Computed values

Within r2SCAN meta-GGA, Ni2Pd2Au3In2 [P1] (Cm order) is found to have a unit cell dimension a of 4.059 Å, a b lattice parameter of 4.744 Å, a c lattice constant of 8.457 Å, a ρ_calc of 13.37 g/cm³ and a nearest-neighbor distance averaged over all atoms of 2.745 Å.
Within r2SCAN meta-GGA, zircon-type ScVO4 [I41/amd] (+1.5% biaxial strain in the (110) plane) is found to have a cell volume per atom of 11.9 Å³ per atom. In experiments on unstrained ScVO4 (I41/amd), the volume is 11.72 Å³/atom (diffraction).
δ-Al3Ni2 was studied in r2SCAN meta-GGA, where its calculated electronic band gap equals 0.00 eV.
Within BEEF-vdW, ordered Ru2Si0.5Ge0.5 [Pmc21] is found to have a calculated electronic band gap of 0.00 eV.
ordered SrInAs0.25P0.75 [Pm] was studied in DFT (PBEsol), where its DOS within ~0.4 eV of EF equals 0.218 states/eV per atom.
Within r2SCAN meta-GGA, Ag2VZn5 [I4/mmm] (lattice fixed to that of VAu5Ag2) is found to have a spin polarization ratio near the Fermi energy of -8.13 %.
Ti3Co2Si3 [Cmcm] (+2.4% uniaxial strain along [010]) was studied in r2SCAN meta-GGA, where its unit cell dimension a equals 3.629 Å, its b lattice parameter equals 9.854 Å, its c lattice constant equals 12.14 Å, its ρ_calc equals 5.291 g/cm³, its nearest-neighbor distance averaged over all atoms equals 2.357 Å and its shortest Co–neighbor distance in the first coordination shell equals 2.206 Å.
Within DFT-LDA, Mo2Se8TaV [P3m1] (uniaxial [11-20] strain of +0.75%) is found to have a magnetic moment per atom of 0.07 μ_B/atom.
Within vdW-DF-cx, Ir3PtCu [R3m] (at 2.5 GPa) is found to have a DOS within ~0.2 eV of EF of 1.131 states/eV per atom.
Within r2SCAN meta-GGA, cubic niobium-three-tin ((001)-plane biaxial strain: +2%) is found to have a DOS within ~0.2 eV of EF of 1.153 states/eV per atom and a mean in-plane normal stress in the tension-positive convention of 4.702 GPa.
Within MACE-MPA-0 (machine-learned potential), ordered Fe2In0.5Ga0.5N [P-6m2] is found to have a lowest Γ-point phonon frequency excluding acoustic modes (imaginary reported as negative) of 57.35 cm⁻¹.
Within MACE-MPA-0 (machine-learned potential), Se4W3 [R-3] (remark: without LO-TO splitting) is found to have a highest Γ-point phonon frequency of 224 cm⁻¹.
BaCu2O2 [I41/amd] was studied in vdW-DF3-opt2, where its cell volume per atom equals 16.5 Å³ per atom. Experimentally, it has a volume of 16.48 Å³/atom (diffraction).
HP-clinoenstatite magnesium metasilicate (strained +3.6% in shear between [001] and [010]) was studied in HSE06 hybrid DFT, where its calculated electronic band gap equals 6.65 eV. Experiment gives unstrained MgSiO3 (enstatite, Pbca) a band gap of 8.8 eV (300 K, normal-incidence specular reflectance).
CdNa2Sb2Sr [P-4m2] was studied in DD-PBE0, where its calculated direct gap Eg,dir equals 0.877 eV.
BrI3Na2Sn [I4mm] (under 3 GPa) was studied in N12 (remark: doubtful: the k-mesh, or the interpolation on it, may be too coarse), where its effective mass of electrons equals 0.13 m_e.
Within r2SCAN meta-GGA, Ce2HfO6 [P-3m1] is found to have a hole effective mass (harmonic mean over directions) of 1.885 m_e.
Within HISS, CoCu4Ni3 [Cmm2] (remark: doubtful) is found to have a cell volume per atom of 12.2 Å³ per atom.
Within PET-OMAD-S (machine-learned potential), Cs2InBiI6 [Fm-3m] is found to have a cell volume per atom of 46.9 Å³ per atom.
FeGePb [Pbcm] was studied in DFT (PBEsol), where its magnetic moment per atom equals 0.52 μ_B/atom.
lanthanum monobismuthide [P4/mmm] (under 3 GPa) was studied in TM, where its cell volume per atom equals 29.8 Å³ per atom.
Cu3In3Pd2 [P-62m] was studied in MACE-MPA-0 (machine-learned potential) (remark: doubtful: it relaxed to a cell whose proportions differ from the given one's by over 8%), where its cell volume per atom equals 17.4 Å³ per atom.
LaPt2Zn2 [I4/mmm] was studied in vdW-DF2, where its B0 equals 89 GPa.
cobalt metagermanate [R32] (AFM, alternating (10-10) planes) was studied in BEEF-vdW, where its magnetic moment per atom equals 0.00 μ_B/atom.
Within r2SCAN meta-GGA, AlCr [Pm-3m] (remark: not the ground state) is found to have a B0 of 128 GPa.
Within LAK, Br2Cl4TeTl2 [I4/mmm] is found to have an E_f of -1.03 eV atom⁻¹.
SrNi2P2 [I4/mmm] (-1.2% biaxial strain in the (110) plane) was studied in rMS-RPBEl, where its DOS within ~0.2 eV of EF equals 0.597 states/eV per atom, its E_strained − E_unstrained equals 1.682 meV/atom and its mean in-plane normal stress in the tension-positive convention equals -1.171 GPa.
Within PET-OMat-S (machine-learned potential), Au2Ag2Ga [C2/c] is found to have a cell volume per atom of 17.7 Å³ per atom.
Within HSE06+D3, C6H8B2Te4 [P-1] (at 0.5 GPa) is found to have a calculated electronic band gap of 2.17 eV.
C5FeSe5 [C2/c] was studied in r²SCAN+rVV10, where its calculated direct gap Eg,dir equals 1.863 eV.
Within MGGAC, Co2FeSi [Fm-3m] (-1.5% uniaxial strain along [111]) is found to have a magnetic moment per atom of 1.50 μ_B/atom. Experiment gives unstrained Co2FeSi (L2_1, Fm-3m) a saturation moment per atom of 1.5 μB (5 K, bulk, prepared at 1000 C).
ordered In0.75Ga0.25As0.5Sb0.5 [Pmm2] was studied in r2SCAN meta-GGA, where its GH equals 27.32 GPa, its VRH Young's modulus equals 69.86 GPa, its isotropic Poisson ratio (VRH) equals 0.278, its Vickers hardness (empirical model) equals 4.126 GPa, its longitudinal acoustic velocity (polycrystalline average) equals 4.005 km/s and its polycrystalline transverse sound velocity equals 2.220 km/s.